Formula, Symmetry, System, Functional, Remark, Result, experiment
TiZn4, Imma, -, PBEsol, -, G-modulus 49 GPa; elastic modulus (E) 128 GPa, -
tetragonal Au1 Ba1 Ge1 Zn2, I4mm, (110) slab, r2SCAN, -, work function φ 3.24 eV, -
rhombohedral manganese phosphorus triselenide (MnPSe₃), R3̄, -, HSE06, -, calculated minimum direct band gap 2.43 eV, "band gap 2.27 eV (rhombohedral van der Waals layered, optical absorption)"
rhombohedral Li1 O1 Sc2, R3̄m, (0001) slab, r2SCAN, -, surface energy σ 0.77 J/m2, -
cubic Ir1 P1 S1, P2₁3, -, r2SCAN+rVV10, -, E_form -0.89 eV per atom, -
tetragonal As1 Co1 O1 Sm1, P4/nmm, -, r2SCAN, 4f moments left out; the magnetic order is undecided, maximum local magnetic moment 0.62 μB; magnetisation μ0M 0.10 T; abs(P(EF)) 35 %; E(lowest non-FM order) − E(FM) 0.0 meV per magnetic atom, -
rhombohedral Ca3 Hg1 Pt8, R3m, -, r2SCAN+rVV10, -, E_form -0.82 eV per atom, -
cubic Ba4 Bi3, I4̄3d, -, r2SCAN, -, volume per atom 43.5 Å^3/atom, volume 41.94 Å³/atom (diffraction)
triclinic As16 S17, P1, -, r2SCAN+rVV10, -, crystallographic density Dx 3.38 g/cc; formation energy ΔEcp relative to the most competing phases 27 meV/atom; atomisation energy per atom 3.21 eV per atom, -
monoclinic In3 Mo15 Se19, P2₁/m, -, r2SCAN, -, bulk modulus B 43 GPa, -
wurtzite indium arsenide, -, (213̄0) slab, r2SCAN+rVV10, -, surface energy σ 0.63 J/m2, "InAs (F-43m): surface energy 0.43 J/m² (single crystal, (110) face, indentation)"
KIn2Sb2, C2/m, -, r2SCAN+rVV10, -, particle elongation (Gibbs–Wulff construction) 1.09; flatness of the Wulff polyhedron 1.036; Wulff area fraction of the main facet family 20 %; Wulff-shape surface energy Σγ_hkl A_hkl/ΣA_hkl 0.41 J/m2; ΔEf (5 nm particle) -0.234 eV per atom; sphericity of the Wulff shape 0.95, -